First-principles data

| Compound | Symmetry | Case | experimental value | Method | Remark | ω_max(Γ) [1/cm] |
|---|---|---|---|---|---|---|
| rubidium potassium chloride (Rb₂K₃Cl₅) | C2/m, no. 12 | - | - | SevenNet-0+D3(BJ) (machine-learned potential) | without LO-TO splitting | 151 |
| indium antimonide (InSb) | - | +1% biaxial strain in the (001) plane | unstrained InSb (zincblende, F-43m): highest zone-centre phonon = 179.6 cm⁻¹ (300 K, polarized micro-Raman) | DFT-PBEsol | doubtful: differences from other cells or methods may come from unequal k-meshes, smearings or other settings; without LO-TO splitting | 171 |
| vanadium iron phosphide (VFeP) | F-43m, no. 216 | - | - | DFT-r2SCAN | without LO-TO splitting | 372 |
| TiNbRu₂ intermetallic | P4/mmm, no. 123 | - | - | DFT-PBEsol | without LO-TO splitting | 297 |
| lithium silver antimonide (LiAg₂Sb) | Fm-3m, no. 225 | - | - | DFT-PBEsol | without LO-TO splitting | 251 |
| HfZrTiSe6 | P3m1 | - | - | MACE-MPA-0 (machine-learned potential) | without LO-TO splitting | 222 |
| magnesium zinc telluride (Mg₃ZnTe₄) | Pm-3m, no. 221 | - | - | PET-OMat-S (machine-learned potential) | without LO-TO splitting | 175 |
| lanthanum boride (LaB₆) | Pm-3m, no. 221 | - | highest zone-centre phonon = 1258 cm⁻¹ (single crystal, A1g mode, highest of the Raman-active modes, Raman scattering) | PET-OMat-S (machine-learned potential) | without LO-TO splitting | 1263 |